Simulation summary

Formula	Space group	Case	Method	Remark	Result	lab value
orthorhombic Al$_{4}$NiCu$_{2}$Ir	Pmm2	-	PBEsol	-	formation energy per atom -0.52 eV/atom	-
monoclinic Zn$_{3}$CoO$_{4}$	Pm	-	PBEsol+U	-	maximum local spin moment 2.715 Bohr magnetons	-
rhombohedral CrAgS$_{2}$	R3m	+2% strain along the [0001] axis, no transverse cell relaxation	r2SCAN	-	average nearest-neighbor distance ⟨d$_{NN}$⟩ 2.425 Å; distance from chromium to the closest atom in its first coordination shell 2.400 Å; distance from Cr to its farthest first-shell neighbor 2.453 Å	-
monoclinic HfAl$_{4}$GeSi$_{2}$O$_{14}$	Cm	-	MACE-MPA-0 (machine-learned potential)	without LO-TO splitting	highest-frequency Γ mode without LO–TO splitting 1090 cm-1	-
ZnTe	P63/mmc	-	SevenNet-0 (machine-learned potential)	-	cell volume per atom 24.5 Å³ per atom	ZnTe (F-43m): volume 28.22 Å³/atom (diffraction)
HfZrO4	P-4m2	-2.25% biaxial strain in the (001) plane, other dimensions held	r2SCAN	-	calculated E$_{g}$ (direct) 4.929 eV	-
half-Heusler SnAuMg	F$\bar{4}$3m	4.5 GPa	PBE	without LO-TO splitting	highest-frequency Γ mode without LO–TO splitting 220 cm-1	-
TaMoCN	Cm	on the lattice of TaNbCN	LDA	-	N(E$_{F}$) 0.149 states/eV per atom	-
rhombohedral NbTaC$_{2}$	R$\bar{3}$m	biaxially strained by -1.5% in the (0001) plane	LDA	-	a-axis length 3.083 Å; c lattice constant 15.53 Å; mass density 11.61 g/cm3; average nearest-neighbor distance ⟨d$_{NN}$⟩ 2.196 Å; distance from tantalum to the closest atom in its first coordination shell 2.192 Å; distance from Ta to its farthest first-shell neighbor 2.192 Å	-
orthorhombic Ir$_{4}$YSrC$_{4}$	F222	8 GPa	PBEsol	-	near-Fermi-level density of states (DOS, window half-width ≈ 0.2 eV) 0.389 states/eV per atom	-
trigonal ZnCd$_{2}$Se$_{3}$	P3m1	+1.5% equibiaxial strain in (11$\bar{2}$0), other strain components zero	HSE06@PBE	-	calculated E$_{g}$ (direct) 1.385 eV	unstrained ZnCd2Se3 (alloy, P63mc): band gap 1.99 eV (295 K, photoluminescence)
rhombohedral RuBiO$_{3}$	R3c	-	PBEsol	-	c$_{33}$ 217.9 GPa; c$_{44}$ 87.68 GPa; ν$_{H}$ 0.349; longitudinal sound speed in the polycrystalline material 5.179 km s⁻¹; transverse wave speed c$_{T}$ in a polycrystalline solid 2.491 km s⁻¹; θ$_{D}$ from the mean sound velocity 366.4 K	-